Calculated properties

DFT (r2SCAN) run on CdGePBi (I212121) finished: cell volume per atom = 28 Å³ per atom
DFT (PBEsol) run on H6IrY (R-3m) finished: cell volume per atom = 8 Å³ per atom
vdW-DF-C09 run on AgBrCl (P21/m) finished: cell volume per atom = 25 Å³ per atom
WC run on MgSrZn2 (Amm2) finished: cell volume per atom = 23 Å³ per atom
DFT (PBEsol) run on LuWN3 (Pm) finished: cell volume per atom = 14 Å³ per atom
AM05 run on Ni3In2Sb (P6/mmm) finished: cell volume per atom = 17 Å³ per atom
DFT (r2SCAN) run on Cu5Mo (Cmmm) finished: cell volume per atom = 12 Å³ per atom
rigid-ion Morse (force field) run on Li2O (Fm-3m), +2.4% uniaxial strain along [110] finished: cell volume per atom = 8 Å³ per atom; vs experiment: unstrained Li2O (Fm-3m): volume 8.22 Å³/atom (diffraction)